Simulation summary

Experimentally, ZnNa2Br4 (Pnma) has a = 14.463, b = 8.53, c = 6.766 Å (diffraction, on the paper's own axes). We ran DFT-PBEsol on ZnNa2Br4 (space group Pnma) (biaxially strained by +1.6% in the (001) plane) and found that its a is 14.65 Å, its lattice constant b is 8.662 Å, its cell parameter along the c axis is 6.620 Å, its ρ is 3.407 g/cm^3, its average nearest-neighbor distance ⟨dNN⟩ is 2.558 Å and its shortest Na–neighbor distance in the first coordination shell is 2.931 Å.
We ran SevenNet-0+D3(BJ) (machine-learned potential) on BaSbCl (space group Cc) (+1.5% [010] uniaxial strain, lateral dimensions fixed) (remark: doubtful: it relaxed to a cell whose proportions differ from the given one's by over 8%; without LO-TO splitting) and found that its top zone-centre optical mode is 172 cm-1.
When SiO2 (P42/mnm) at ambient pressure is measured, the optical gap is 8.75 eV (single crystal, 290 K, optical absorption threshold). We ran DFT-PBE on pyrite-type SiO2 (space group Pa-3) (at 8 gigapascals) and found that its calculated direct gap Eg,dir is 4.267 eV.
We ran DFT-PBEsol on HfSi3O8 (space group C2/m) (with the lattice vectors of GeSi3O8) and found that its average nearest-neighbor distance ⟨dNN⟩ is 1.763 Å and its mean Hf-site bond distance (CN = 6) is 1.979 Å.
When VTa3O10 (space group Amm2) is calculated with WC, the average electron effective mass is 1.33 m₀.
When PbSiGe2 (space group P-4m2) is calculated with revPBE, the mean density of states in a window of roughly ±0.2 eV centred on EF is 0.102 states/eV per atom.
We ran DFT-PBEsol on Mg2GeSiN4 (space group I-4) (remark: without LO-TO splitting) and found that its top zone-centre optical mode is 807 cm-1.
We ran PBE+U on CrYLiO4 (space group P21/c) and found that its atomic volume is 13 Å³ per atom.
When SnGaV3 (space group Pnma) is calculated with DFT-PBE, the magnetic moment per atom is 0.0 μB/atom.
When TiZrPb2O6 (space group P4mm) is calculated with DFT-HSE06, the calculated energy gap is 3.1 eV.
In experiments on unstrained MgAg (beta', Pm-3m), the bulk modulus is 68.6 GPa (single crystal, 77 K, from single-crystal elastic constants). When MgAg (space group Pm-3m) (on the lattice of YAg) is calculated with DFT-PBEsol, the bulk modulus B0 is 15 GPa.
When SnZrPb2O6 (space group P4mm) is calculated with DFT-PBEsol, the atomic volume is 14 Å³ per atom.
As measured, V2C (Pbcn) has a volume of 10.99 Å³/atom (diffraction). We ran DFT-r2SCAN on V2C (space group Fd-3m) and found that its atomic volume is 11 Å³ per atom.
When beta-Cu2P2O7 (space group C2/m) (biaxially strained by +0.5% in the (100) plane) is calculated with DFT-PBEsol (remark: not the ground state), the magnetic moment per atom is 0.2 μB/atom.
We ran DFT-PBEsol on MoWSi4 (space group Cmmm) (remark: doubtful: it includes the strain energy of another functional's geometry) and found that its heat of formation is -0.5 eV/atom.
When In5P4As (space group R3m) is calculated with GFN1-xTB (tight binding), the atomic volume is 27 Å³ per atom.
We ran rev-vdW-DF2 on SiC (space group P-6m2) and found that its lowest optical phonon frequency at Γ (imaginary shown as negative) is 65.50 cm-1.
When TiVO4 (space group I-4m2) (started as Imm2) is calculated with DFT (LDA), the mean density of states in a window of roughly ±0.4 eV centred on EF is 0.476 states/eV per atom, the spin polarisation near the Fermi level is 68.71 % and the largest local magnetic moment (spin contribution) is 0.770 μB.
When TiHfN (space group Pmn21) is calculated with PET-OMat-S (machine-learned potential), the heat of formation is -1.3 eV/atom.
We ran LAK on AlGa (space group Pm-3m) and found that its atomic volume is 17 Å³ per atom.
We ran DFT (LDA) on Mg2PbP2 (space group P-4m2) and found that its mean density of states in a window of roughly ±0.2 eV centred on EF is 0.441 states/eV per atom.
We ran GFN1-xTB (tight binding) on Ni2IrCoSi4 (space group Pm) (remark: without LO-TO splitting) and found that its top zone-centre optical mode is 370 cm-1.
When NbSi2CGe2 (space group P3m1) is calculated with PW91 (remark: doubtful: it includes the strain energy of another functional's geometry), the heat of formation is 0.3 eV/atom.
When BiSb (space group P4/mmm) (initial structure: Pm) is calculated with DFT-r2SCAN, the mean density of states in a window of roughly ±0.2 eV centred on EF is 0.552 states/eV per atom and the total energy with respect to the P4/mmm structure is 0.00 meV per atom.